| Formula | Symmetry | System | lab value | Theory | Remark | Computed Eg [eV] |
|---|---|---|---|---|---|---|
| alpha-sodium aluminate | R-3m | +1.2% biaxial strain in the (0001) plane | - | GW (G0W0 from PBEsol) | - | 7.11 |
| zinc-blende gallium arsenide | - | -1.2% biaxial strain in the (110) plane | unstrained GaAs (cubic, F-43m): band gap 1.42 eV (direct) | HSE06@PBE | - | 0.95 |
| ZrNCl (zirconium nitride chloride) | - | 2D sheet, +1.5% uniaxial strain in its plane, at right angles to a shortest lattice vector, other dimensions held | - | PBE0@PBE | - | 3.83 |
| Sr2ZrTiO6 | P4mm | on the lattice of Ba2ZrTiO6 | - | PBEsol | - | 2.48 |
| Ag3In | P-3m1 | -2.4% biaxial strain in the (0001) plane | - | PBEsol | - | 0.00 |
| InAgO | Pma2 | +1.6% uniaxial strain along [010], other dimensions held | - | rev-vdW-DF2 | - | 0.00 |
| CdI2 | P42/nmc | on the lattice of HgI2 | unstrained CdI2 (hexagonal): band gap 3.47 eV | HSE06 | - | 3.14 |
| ordered K0.5Li0.5TaO3 | R3m | - | - | PBE | - | 1.93 |
| MoSeTe | P-6m2 | +2% biaxial strain in the (0001) plane | - | LDA | - | 0.33 |
| Au3AsSe4 | I-42m | - | - | vdW-DF-C09 | - | 0.00 |
| In3Ga3NAs5 | Pm | -0.8% uniaxial strain along [001] | - | HSE06 | doubtful: the step to a band edge, which was taken from another method's bands, may not hold here | 0.00 |
| WS2 (tungsten disulfide) | P63/mmc | +0.5% biaxial strain in the (0001) plane | unstrained WS2 (P63/mmc): band gap 1.4 eV (bulk, indirect) | PBE | - | 0.88 |
| W6CdSnSe6 | P-6 | - | - | HSE03 | - | 0.00 |
| ordered BiSc0.5In1.5N3 | C2 | - | - | HSE06 | - | 1.06 |
| LiInO2 (lithium indium oxide) | P4/nmm | +0.75% biaxial strain in the (001) plane | LiInO2 (I41/amd): optical gap 4.0 eV (from a Tauc plot, at an unstated temperature, by diffuse reflectance, on a powder) | GW (G0W0 from PBEsol) | - | 2.64 |
| Cd3Zn3STe5 | Cm | -0.5% biaxial strain in the (001) plane | - | HSE06@PBE | - | 1.45 |